Simulation summary

When Ta2Ba2O7 (I4/mmm) is calculated with HSE06, the calculated least direct gap is 3.95 eV.

When ScTe4 (P4/mcc) is calculated with r²SCAN+rVV10, the density is 5.91 g/cm³, the energy above competing phases is 67 meV/atom, the cohesive energy is 3.50 eV/atom and the states at Fermi level is 0.36 per eV per atom.

We ran DD-RSH-CAM with spin-orbit coupling on Nb2O5 (Pmmn) and found that its calculated excess of the least direct gap over the band gap by DD-RSH-CAM is 0.81 eV.

When orthorhombic CsSnBr3 (Pnma) is calculated with r²SCAN+rVV10, the density is 4.30 g/cm³, the energy above competing phases is 0 meV/atom and the cohesive energy is 3.09 eV/atom.

When the (111) surface of L12 Pt3Cr (Pm-3m) (slab: large) is calculated with RPBE, the adsorption energy of H by RPBE is -0.41 eV, the adsorption energy of CO by RPBE is -1.37 eV and the adsorption energy of H less that of CO by RPBE is 0.96 eV.

We ran a hybrid's calculation of manganese's light (HSE06 ΔSCF on r²SCAN+U's structure, scaled to measurement) on warwickite-type MgScO4B and found that its energy of Mn²⁺'s emission is 1.76 eV.

We ran r²SCAN on AlZr6N (R-3) and found that its density is 6.10 g/cm³, its energy above competing phases is 96 meV/atom, its cohesive energy is 5.90 eV/atom and its states at Fermi level is 0.87 per eV per atom.

When the (0001) surface of Nb4Mg5O15 (P-3) (slab: large) is calculated with the study of adsorption in HSE06 (starting from r²SCAN's structures), the adsorption energy of OH by HSE06 is 2.21 eV.

We ran r²SCAN on Ag4LiF5 (I4) and found that its volume is 12.8 Å³ per atom.

We ran r²SCAN on Al15Zr7HfSc17C32 (Cm) and found that its bulk modulus is 171 GPa.

When AlYI2Br4 (P-1) is calculated with r²SCAN+D4, the formation energy is -1.51 eV per atom.

We ran r²SCAN+rVV10 on Nb4Li5SbF30 (P3) and found that its volume is 12.0 Å³ per atom.

When CuLiO2 (P2_1/c) is calculated with r²SCAN+U, the shear modulus is 57 GPa and the Young's modulus is 139 GPa.

Measurements on In2O3 (phase not stated) find a Young's modulus of 160.03 GPa (film, 298 K, crystallised by plasma bombardment at -800 V bias, on glass, 30 nm indentation depth, nanoindentation). When bixbyite In2O3 (Ia-3) is calculated with r²SCAN, the shear modulus is 64 GPa and the Young's modulus is 172 GPa.

When SmSeO5H (P-1) is calculated with derived from HSE06, and from the study of self-trapping (r²SCAN+rVV10, with the carrier's self-interaction removed), with any spin-orbit correction (remark: 4f levels left out), the calculated band gap, with any spin-orbit shift, less the depth of the self-trapped hole's level is 2.99 eV.

We ran r²SCAN+rVV10 on V2O5·3H2O (C2) and found that its volume is 10.8 Å³ per atom.

When CuCaSrO2I2 (P4nc) is calculated with optB88-vdW, the magnetic moment is 0.00 μB per atom.

We ran r²SCAN+rVV10 on the (10-13) surface of ZrMg2N2 (P-3m1) and found that its work function is 3.24 eV.

We ran r²SCAN on the (110) surface of CuV (P4/nmm) and found that its work function is 4.59 eV.

When the (001) surface of Ta5Se2 (I4/mmm) is calculated with r²SCAN+rVV10, the work function is 3.89 eV.

We ran HSE06 on Ti5O(AsO4)6 (P-31c) and found that its volume is 16.4 Å³ per atom.

When GaFe4Ge (P-62m) is calculated with r²SCAN, the largest atomic moment is 2.53 μB, the magnetisation is 1.16 T, the size of the spin polarisation at Fermi level is 17 % and the lead of parallel spins over the best other order is 9.1 meV per magnetic atom.

We ran RPBE on the (103) surface of Sn3Cu2NiLi5 (I-4m2) and found that its adsorption energy of H by RPBE is -0.26 eV.

When Mn3In3SnSbO12 (R3) is calculated with r²SCAN+U, the largest atomic moment is 4.20 μB, the magnetisation is 0.00 T and the lead of parallel spins over the best other order is -13 meV per magnetic atom.

We ran r²SCAN on Pd2Y3 (R-3) and found that its density is 6.49 g/cm³, its energy above competing phases is 13 meV/atom, its cohesive energy is 4.84 eV/atom and its states at Fermi level is 1.03 per eV per atom.

We ran r²SCAN+rVV10 on BiAs (R3c) and found that its volume is 30.0 Å³ per atom.

When AlLa2Ca2Si3 (Imm2) is calculated with PBEsol, the shear modulus is 39 GPa and the Young's modulus is 96 GPa.

When SnPbF4 (P4/mmm) is calculated with r²SCAN, the bulk modulus is 78 GPa.

We ran r²SCAN on SnMgAgRbO4 (P2_1/c) and found that its shear modulus is 43 GPa and its Young's modulus is 114 GPa.

When ordered ScSe0.25S0.75 (Cmmm) is calculated with r²SCAN, the volume is 18.4 Å³ per atom.

When Ti6Sc13RbS32 (P2/m) is calculated with r²SCAN+rVV10, the bulk modulus is 23 GPa.

We ran r²SCAN on ordered Cd0.5Zn0.5In2Se2S2 (Pm) and found that its electronic permittivity by r2SCAN is 6.64.